Simulation summary

## GaAl4As5 [Cm], (010) surface, 8.0 Å film
HSE06@PBE results
calculated minimum direct band gap: 2.134 eV

## orthorhombic GeS [Pnma]
GLLB-SC results
calculated minimum direct band gap: 1.966 eV
experimental value: smallest direct gap = 1.6 eV (single crystal, room-temperature absorption)

## CdIn2Se4 [I-42m], (101) surface, 10.6 Å film
optB86b-vdW results
calculated minimum direct band gap: 0.955 eV
experimental value: bulk CdIn2Se4 (β): smallest direct gap = 1.49 eV (300 K, absorption)

## sodium telluride (Na₂Te), (110)-cut slab, about 8 Å thick, with silver in place of the outermost sodium
HSE06@PBE results
calculated minimum direct band gap: 1.050 eV

## Hg2 S1 Se1 [P3m1], (11-20) surface, 8.5 Å thick layer
HSEsol results
calculated minimum direct band gap: 1.597 eV

## beta-germanium(IV) nitride [P6₃/m]
rev-vdW-DF2 results
calculated minimum direct band gap: 1.735 eV

## C1 Ge2 O2 [I-4m2], isolated sheet, layer count 5
PBE+D2 results
calculated minimum direct band gap: 1.516 eV

## Al2 As2 B1 Ga1 Sb2 [Cm]
PBE0@PBE results
calculated minimum direct band gap: 1.473 eV

## Ge1 O3 Si1 [R-3], isolated sheet, 1 layer thick
GLLB-SC results
calculated minimum direct band gap: 7.529 eV

## Cd1 Cs1 La1 N2 [Cmc2₁]
DFT (PBEsol) results
calculated minimum direct band gap: 0.963 eV

## O1 Rb1 Tl1 [P4/nmm]
DFT (PBEsol) results
calculated minimum direct band gap: 1.024 eV

## SnSi2Ge3 [P3m1], (11-20) surface, 4.0 Å film, hydrogen-capped
hybrid DFT (HSE06) results
calculated minimum direct band gap: 2.738 eV

## Hg2 Se1 Te1 [P3m1], (11-20) surface, 4.5 Å thick layer
hybrid DFT (HSE06) results
calculated minimum direct band gap: 2.232 eV

## lanthanum orthoantimonate (LaSbO₄) [Pbcn], (010) surface, 12.9 Å thick layer
r2SCAN+D3(BJ) results
calculated minimum direct band gap: 3.496 eV

## Al2PSb [R3m], (11-20) surface, 4.1 Å film
hybrid DFT (HSE06) results
calculated minimum direct band gap: 2.610 eV

## Al1 As2 Ga1 [P3m1], (11-20) surface, 12.0 Å thick layer
HSE06@PBE results
calculated minimum direct band gap: 2.034 eV

## gamma-zinc dichloride
PBE+D3 results
calculated minimum direct band gap: 3.789 eV

## aluminum monoselenide (AlSe) [C2/m], isolated sheet, layer count 5
r2SCAN+D3(BJ) results
calculated minimum direct band gap: 2.573 eV

## orthorhombic indium monosulfide
DFT-LDA results
calculated minimum direct band gap: 1.456 eV
experimental value: smallest direct gap = 2.58 eV (orthorhombic, single crystal, 10 K, optical absorption)

## Cd3S2Se [P3m1], (11-20) surface, 6.4 Å film
DFT (PBE) results
calculated minimum direct band gap: 1.640 eV

## zirconium titanate (ZrTiO₄) [Pmn2₁]
DFT (PBE) results
calculated minimum direct band gap: 3.400 eV
experimental value: ZrTiO4 (alloy, Pbcn): band gap = 3.65 eV (diffuse reflectance at room temperature)

## Cd1 Cl1 H1 O1 [P6₃mc], (11-20) surface, 7.3 Å thick layer
DFT (r2SCAN) results
calculated minimum direct band gap: 3.608 eV

## AlN, (11-20) film, about 8 Å thick
DFT (PBE) results
calculated minimum direct band gap: 2.687 eV

## Pb5 S4 Se1 [R-3m]
DFT (r2SCAN) results
calculated minimum direct band gap: 0.743 eV